Calculated properties

the lanthanum vanadium oxide LaV3O9 (P21/m, no. 11) was studied in r2SCAN meta-GGA, where its net magnetic moment μ equals 0.00 μB per atom.

Within r2SCAN, quasi-harmonic to first order, the cobalt beryllium gallium silicide Co4BeGaSi2 (P4/mmm, no. 123) is found to have a mean linear thermal expansion coefficient at 300 K from r2SCAN of 9.7 10⁻⁶/K, an average linear thermal expansion coefficient from 300 to 1000 K calculated with r2SCAN of 10.8 10⁻⁶/K, a Grüneisen γ (300 K, r²SCAN) of 1.82 and a thermal pressure coefficient αK_T at 300 K calculated with r²SCAN of 6.35 MPa/K.

the Yb-In-Ga compound YbInGa (P63mc, no. 186) was studied in BEEF-vdW, where its net magnetic moment μ equals 0.00 μB per atom.

Within r2SCAN with independent particles and HSE06's gap, where absorption reaches 1 per μm, Sn2BrF3 (P213, no. 198) (remark: by direct transitions alone, 0.03 eV above the indirect gap) is found to have an optical absorption edge taken at α = 1 μm⁻¹ of 4.11 eV.

Within PET-MAD, harmonic (on a structure that the potential relaxed and DFT didn't), TeIBr (P21/m, no. 11) is found to have a minimum optical mode frequency at Γ from a machine-learning force field (MLFF, imaginary modes negative) of -28 cm^-1, a highest Γ-point phonon frequency without LO-TO splitting (machine-learning potential) of 195 cm^-1, a MLIP-predicted frequency of the softest cell-doubling mode (negative for an unstable mode) of -36 cm^-1, a wavenumber of the largest imaginary mode from a machine-learned force field (written as negative, 0 if absent) of -36 cm^-1 and a maximum phonon frequency (machine-learning potential) of 198 cm^-1.

Rb2I2ClF3 (Pm, no. 6) was studied in HSE06 hybrid DFT, where its computed minimum direct band gap equals 3.82 eV.

Within r2SCAN meta-GGA, the bismuth gallium oxide BiGaO3 (P63, no. 173) is found to have an average volume per atom of 14.2 Å³ per atom.

Within r2SCAN meta-GGA, the Sc-Zr-Ti-Ni compound ScZrTi2Ni2 (Pmc21, no. 26) is found to have an enthalpy of formation of -0.33 eV/atom.

NaInS2 (Pmc21) was studied in r2SCAN meta-GGA, where its enthalpy of formation equals -1.06 eV/atom.

the Sr-Hg compound Sr2Hg (I4/mmm, no. 139) was studied in linear response in PBEsol, where its electron-phonon coupling parameter λel-ph equals 0.24.

Within HSE06 hybrid DFT, the barium calcium telluride BaCa3Te4 (P63/mmc, no. 194) is found to have a computed minimum direct band gap of 3.06 eV.

Ba2CoS3 (Pnma) was studied in time-dependent r2SCAN, where its energy loss at the strongest EEL peak by time-dependent density functional theory equals 24.4 eV.

marcasite-type RuTe2 (temperature: 300) was studied in Boltzmann equation in PET-MAD, on a structure that the potential relaxed and DFT didn't, where its coherence fraction κC/κL at 300 K (MLIP, BTE) equals 0.0 %, its τ_4ph⁻¹/τ_tot⁻¹ for heat-carrying phonons at T = 300 K (machine-learned potential, Boltzmann equation) equals 6 % and its cutoff MFP giving half of the total lattice thermal conductivity at 300 K by the BTE with a machine-learned force field equals 54.2 nm.

the calcium mercury nitride Ca2HgN (P-3m1, no. 164) (wavelength: 1550, thickness: 10) was studied in DFT (PBEsol), where its a* (+ red, − green) equals 18, its CIELAB b* equals 1, its CIE 1976 a,b chroma equals 18, its planar-surface αs equals 52 %, its daylight transmittance at a film thickness of 10 nm equals 47 % and its spectral width of the hyperbolic region equals 0.86 eV.

Within a calculation of effective masses (r2SCAN on HSE06's structure, without spin-orbit coupling), Zn2SiO4 (I-42d, no. 122) is found to have a ⟨mh*⟩ of 5.41 m₀, an electron DOS mass of 0.36 m₀, an effective electron mass mn* in the direction of lowest mass of 0.36 m₀, a maximum directional electron effective mass of 0.38 m₀, a vertical energy gap from the conduction band edge to the next band up of 3.89 eV and a valence-band DOS effective mass of 15.72 m₀.

Within r2SCAN, of the electrons alone, at long wavelengths, orthorhombic NaClO4 is found to have a refraction index of 1.473 and a refractive index anisotropy (Δn) of 0.015. As measured, it has a refractive index of 1.4617 (at 589 nm, anisotropic crystal) and a size of the birefringence of 0.012.

monoclinic NaSbS2 (C2/c) (temperature: 300, bands: hse06, carriers: holes, doping: 19) was studied in derived from HSE06 and from r2SCAN's bands fitted to HSE06's (with spin-orbit coupling), where its computed band gap with SOC equals 1.51 eV. Measurements on it find an optical gap of 1.73 eV (at room temperature, by diffuse reflectance, on a powder).

Within DD-r2SCANH with spin-orbit coupling, the lithium lanthanum tungsten oxide Li3La3W2O12 (P1, no. 1) is found to have a DD-r2SCANH minimum direct gap minus fundamental gap of 0.02 eV.

Within DFT (PBEsol), the Ca-Zn-Al compound Ca2ZnAl3 (R-3m, no. 166) (wavelength: 555, thickness: 10) is found to have a CIELAB b* of 1, a CIE 1976 a,b chroma of 4, a planar-surface αs of 31 %, a daylight transmittance at a film thickness of 10 nm of 25 %, a spectral width of the hyperbolic region of 0.00 eV and a reflectance difference between polarizations at 555 nm of 9 points.

YbB2S4 (I422, no. 97) was studied in r2SCAN+rVV10, where its net magnetic moment μ equals 0.00 μB per atom.

Li2HF (Pmc21, no. 26) was studied in r2SCAN meta-GGA, where its hydrostatic piezoelectric charge coefficient equals 9.0 pC/N, its minimum principal piezoelectric strain coefficient for a field along the polar axis equals -18.7 pC/N, its maximum shear piezoelectric coefficient equals 50.9 pC/N and its maximum thickness-shear mode (TSM) coupling k² equals 37.0 %.

Within r2SCAN+rVV10, the Pt-Zn-Sn compound PtZnSn (R-3m, no. 166) is found to have a spectral width of the hyperbolic region of 0.00 eV, a CIE 1976 a,b chroma of 23, a L* of 84, an a* (+ red, − green) of 6, a CIELAB b* of 22 and a lowest plasma energy ħω_p over all polarisations of 6.50 eV.

Within r2SCAN+rVV10, Cu3TeI (Pmm2, no. 25) is found to have a conduction-band effective mass of 0.21 m₀.

K2Pt2B (Fd-3m) was studied in DFT (PBEsol), where its computed band-gap energy equals 0.00 eV.

the Zr-Nb compound Zr2Nb3 (I4/mmm, no. 139) was studied in DFT (PBE), where its D_calc equals 7.67 g cm⁻³, its E_hull (compound itself excluded from the hull) equals 87 meV/atom, its energy of cohesion equals 6.58 eV/atom and its Fermi-level density of states equals 1.74 per eV per atom.

AuOBr (C2/c, no. 15) was studied in r2SCAN+D4, where its enthalpy of formation equals -0.12 eV/atom.

Within r2SCAN meta-GGA, CaGa2SiO6 (P21, no. 4) is found to have a net magnetic moment μ of 0.00 μB per atom.

the manganese chloride MnCl3 (R3, no. 146) was studied in r2SCAN+rVV10, averaged at 300 K, where its ⟨mh*⟩ equals 22.67 m₀.

Within DFT (PBE), the Li-Pt-Bi compound LiPt2Bi3 (P-4m2, no. 115) is found to have a D_calc of 11.40 g cm⁻³, an E_hull (compound itself excluded from the hull) of 34 meV/atom, an energy of cohesion of 3.69 eV/atom and a Fermi-level density of states of 0.45 per eV per atom.

MoPoO4(SO4) (P3m1, no. 156) was studied in r2SCAN meta-GGA, where its D_calc equals 5.12 g cm⁻³, its E_hull (compound itself excluded from the hull) equals 27 meV/atom and its energy of cohesion equals 4.57 eV/atom.

Th2GeWN6 (R3, no. 146) was studied in TASK, where its computed smallest vertical gap minus fundamental gap at the TASK level equals 0.13 eV.

RbCd(CO3)F (P-6m2, no. 187) was studied in r2SCAN meta-GGA, where its enthalpy of formation equals -1.89 eV/atom.